Calculated properties

compound  symmetry  system  functional  remark  formation energy [eV per atom]  experimental value
La2Cu2Al3Ga3  C2  -  MACE-MPA-0 (machine-learned potential)  -  -0.56  -
BiSbTe3  Pmn21, #31  sheet, 1 layer  PET-MAD-S 1.6+D3(BJ) (machine-learned potential)  -  -0.08  -
Cd8S5SeTe2  Pmm2  -  GGA-PBEsol  -  -0.53  -
SrMg2V2O8  R3m, #160  -  GGA-PBEsol  -  -2.56  -
RuIr2Co2  R-3m, #166  -  SevenNet-0 (machine-learned potential)  -  0.08  -
MgTe  Pmmn, #59  -  SCAN+rVV10  doubtful: it includes the strain energy of another functional's geometry  -0.89  MgTe (phase not stated): formation enthalpy -1.085 eV/atom (298.15 K)
V3B4  Immm, #71  -  HSE  doubtful: it includes the strain energy of another functional's geometry  -0.94  formation enthalpy -486.6 kJ/mol (298 K)
Mg2Cd3SSe4  R3m  -  HSE  -  -1.03  -
HfCoSi  P4/nmm, #129  -  GGA-PBEsol  -  -0.88  -
PbClI  P4/nmm  -  GGA-PBEsol  -  -1.00  -
Ga2Ge2O7  P21/c, #14  -  HSE  -  -1.78  -
NaPdTl2F6  I4/mmm  -  PET-MAD-S 1.6 (machine-learned potential)  -  -2.02  -
VNi2Te3  P21/m, #11  sheet, 1 layer  PET-OMat-S (machine-learned potential)  doubtful: it includes the strain energy of another functional's geometry  -0.30  -
Ba3SrO4  Cmmm  -  GGA-PBEsol  -  -2.63  -
Fe2AgAl3  P4/mmm, #123  -  r²SCAN  doubtful: it includes the strain energy of another functional's geometry  -0.13  -
Cs2InCrI5Cl  I4mm  -  r²SCAN  not the ground state  -1.32  -
LiAg3Bi4Zr2O8Se4  C222  -  MACE-MPA-0 (machine-learned potential)  -  -1.47  -
YLuSc2Ta4O16  C2  -  DFT-LDA  doubtful: it includes the strain energy of another functional's geometry  -3.56  -
RhGaSe3  P21/m  sheet, 1 layer  rVV10  -  -0.35  -
Ti6Ru5Ir  Immm, #71  -  MS-PBEl  doubtful: it includes the strain energy of another functional's geometry  -0.85  -
Sr2As  I4/mmm, #139  -  r²SCAN+D4  -  -1.04  -
V5Al2  C2/m, #12  -  r²SCAN  -  -0.18  -
Ti2Ni  I4/mcm, #140  -  DFT-LDA  doubtful: it includes the strain energy of another functional's geometry  -0.28  Ti2Ni (Fd-3m): formation enthalpy -75.9 kJ/mol, or -0.2622 eV/atom (solution calorimetry in liquid Al)
ilmenite-type NiTiO3  -  -  r²SCAN  not the ground state  -2.48  formation enthalpy -1202 kJ/mol (298 K, Kubaschewski's thermochemical tables)
K2NaGa3Te6  C2/m, #12  -  PET-MAD-S 1.6 (machine-learned potential)  -  -0.61  -
Pt3Zn2  P4/mmm, #123  -  MACE-MPA-0 (machine-learned potential)  -  -0.46  -
Ag2BiSbSe4  Imma, #74  -  r²SCAN  -  -0.26  -
Hf2SnS5Se  Cm  -  r²SCAN+D3(BJ)  -  -1.38  -
Mo2Re2S5Te3  Pm, #6  -  HSE06+D3(BJ)  -  -0.52  -
Ag2Al  C2/c, #15  -  TM  doubtful: it includes the strain energy of another functional's geometry  -0.06  -
Au6AgIn2  P42/mnm, #136  -  r²SCAN  -  -0.13  -
Ba2IrO3  Immm, #71  -  HSE  doubtful: it includes the strain energy of another functional's geometry  -1.92  -